First-principles data

When trigonal BiMn2Rh3 (P-3m1, no. 164) is calculated with HSE06, the calculated band gap is 0.00 eV.

When triclinic CH3F2NOS (P-1, no. 2) (-1% biaxial strain in the (100) plane) is calculated with HISS, the calculated band gap is 7.91 eV.

When Ba2Pd2Ag (C2/c) is calculated with HSE12, the calculated band gap is 0.00 eV.

When YIrAl (P-62m) is calculated with HSE06, the calculated band gap is 0.00 eV.

We ran GFN1-xTB (tight binding) on orthorhombic O8SnTi3 (Immm, no. 71) and found that its calculated band gap is 1.70 eV.

We ran HSEsol on orthorhombic GeSi2TaW2 (Amm2, no. 38) (at 5 GPa) and found that its calculated band gap is 0.00 eV.

When rhombohedral Cd3S2Te2Zn (R3m, no. 160) (-0.5% biaxial strain in the (0001) plane) is calculated with optB88-vdW, the calculated band gap is 0.00 eV.

We ran TPSSh on monoclinic Mg2O6Sn3Zn (Pm, no. 6) and found that its calculated band gap is 1.78 eV.

We ran rev-vdW-DF2 on orthorhombic C2H2N2S2 (Pbca, no. 61) (at 4.5 GPa) (remark: doubtful: the cells may differ in a second way, such as a distortion that only some of them made, so their differences needn't come from the stated change) and found that its calculated band gap is 2.54 eV.

When monoclinic manganese pyrovanadate (Mn2V2O7) (C2/c, no. 15) is calculated with HSE12s, the calculated band gap is 2.42 eV. Measurements on Mn2V2O7 (beta, monoclinic thortveitite-like, C2/m) find a band gap of 1.75 eV (powder, UV-vis diffuse reflectance).

We ran TPSSh on monoclinic BrNiSe (C2/m, no. 12) (on the lattice of PdSeBr) and found that its calculated band gap is 1.13 eV.

When pyrite platinum pernitride (+1.6% biaxial strain in the (001) plane) is calculated with HISS, the calculated band gap is 3.01 eV.

We ran HSE06 on monoclinic GeSbTe3 (P21/m, no. 11) and found that its calculated band gap is 0.00 eV.

We ran r2SCAN+D3(BJ) on hexagonal S9Sb2Si3 (P63/m, no. 176) and found that its calculated band gap is 2.31 eV.

When trigonal Hf3Se3Te5Zr (P3m1, no. 156) is calculated with HSE06+D3(BJ), the calculated band gap is 0.00 eV.

When rhombohedral lutetium oxyfluoride (LuOF) (R-3m, no. 166) is calculated with HISS, the calculated band gap is 7.81 eV.

When NaSrSb (P63/mmc) (+1% uniaxial strain along [1-100], other dimensions held) is calculated with HSE06, the calculated band gap is 0.22 eV.

When AgCd2GaO4 (Aem2) is calculated with PBEsol, the calculated band gap is 0.00 eV.

When hexagonal Lu3O (P63/mcm, no. 193) is calculated with HSE12s+SOC, the calculated band gap is 0.00 eV.

When orthorhombic zinc tin arsenide (ZnSnAs2) (Pmm2, no. 25) is calculated with r2SCAN0, the calculated band gap is 1.35 eV. Experimentally, ZnSnAs2 (high-temperature) has a band gap of 0.7 eV (298 K, approximate).

When rhombohedral Al4As3GaP2 (R3m, no. 160) is calculated with revPBE0, the calculated band gap is 2.67 eV.

We ran r²SCAN on CaInI3 (P21/m) and found that its calculated band gap is 3.02 eV.

We ran HSE06 on Al3In3P2N3Sb (Pmm2) (+0.5% biaxial strain in the (100) plane) and found that its calculated band gap is 0.00 eV.

We ran DD-r2SCANH on trigonal C6H10O3 (P32, no. 145) (at 2 GPa) and found that its calculated band gap is 8.61 eV.